Compound	Space group	System	Theory	Remark	Result	experiment
AlScYN₃	#156	uniaxial [11̄00] strain of -0.8%	DFT-HSE06	-	computed direct band gap 2.632 eV	-
Zn₃CdSe₂Te₂	#160	-	HSEsol	-	cell volume per atom 26.5 Å³ per atom	-
TaW2Mo5	I4/mmm	-	mBEEF	-	D(E) averaged from about 0.2 eV below to about 0.2 eV above E_F 0.474 states/eV per atom	-
GaInZrY	#216	-	SOGGA	-	softest optical mode frequency at q = 0 (negative if unstable) 132.0 cm⁻¹	-
Ga₄PAsSb₂	#25	-	MS1	-	cell volume per atom 25.3 Å³ per atom	-
GaCd₂CuS₄	#82	-	DFT-HSE06	-	computed direct band gap 1.836 eV; hole effective mass (harmonic mean over directions) 0.468 m₀	-
BSi₂As	#122	biaxial ε_∥ = +0.75%, (001) plane	DFT-HSE06	-	computed band gap 0.64 eV	-
MgLaPd2Ge	I-4m2	-	DFT-PBEsol	-	resistivity ρ at 300 K 61.1 micro-ohm cm	-
Mo₃NbS₂Se₆	#156	-	HSE06+D3(BJ)	-	computed band gap 0.00 eV	-
SrLaAgIn	F-43m	-	DFT-r2SCAN	-	calculated density 6.129 g/cm3; ⟨d_NN⟩ 3.406 Å; lattice constant a 7.867 Å; average distance from the In site to its 8 nearest neighbors 3.406 Å	-
Ag₃ZnPt₄La₂	#21	biaxial ε_∥ = +2%, (100) plane	r2SCAN+SOC	-	cell volume per atom 20.8 Å³ per atom	-
FePd₇	#225	-	TM	-	total magnetic moment per atom 0.75 μB per atom	-
LiKSO4	I-4	-	r2SCAN+D3(BJ)	-	cell volume per atom 15.5 Å³ per atom	LiKSO4 (P63): volume = 14.12 Å³/atom (diffraction)
CdCs₂GeCl₆	#225	-	DFT-HSE06	-	formation energy -1.48 eV atom⁻¹	-
Cd2Zn2Se3Te	C2	-	DFT-PBEsol	without LO-TO splitting	ω_max(Γ) 212 cm⁻¹	-
Zn₂CdMgS₄	#111	-	HLE17	-	computed direct band gap 3.148 eV	-
Al₈Zr₃La	#156	-	PET-OMat-S (machine-learned potential)	-	cell volume per atom 19.0 Å³ per atom	-
Al₃Ga₂As₃Sb₂	#44	-	DFT-HSE06	-	computed direct band gap 1.393 eV	-
CuK₄P₂S₈	#2	-	DFT-r2SCAN	without LO-TO splitting	ω_max(Γ) 589 cm⁻¹	-
InPt₂Mg	#139	biaxial ε_∥ = -1.5%, (001) plane	DFT (LDA)	-	cell volume per atom 15.7 Å³ per atom	-
Hg₂CdMgTe₄	#156	-	DFT-r2SCAN	without LO-TO splitting	ω_max(Γ) 253 cm⁻¹	-
MgCN2	R-3m	+0.75% shear strain between [11-20] and [1-100]	PBE0	-	computed band gap 5.91 eV	-
CuYLaGe	#38	-	DFT-HSE06	-	bulk modulus B 60 GPa	-
SnRu	#221	at the lattice parameters of RuAl	PBEsol+DMFT	-	maximum long-time d-shell magnetic moment in the paramagnetic phase 0.053 μ_B; largest instantaneous d-electron local moment 1.338 μ_B; quasiparticle mass renormalisation 1.118	-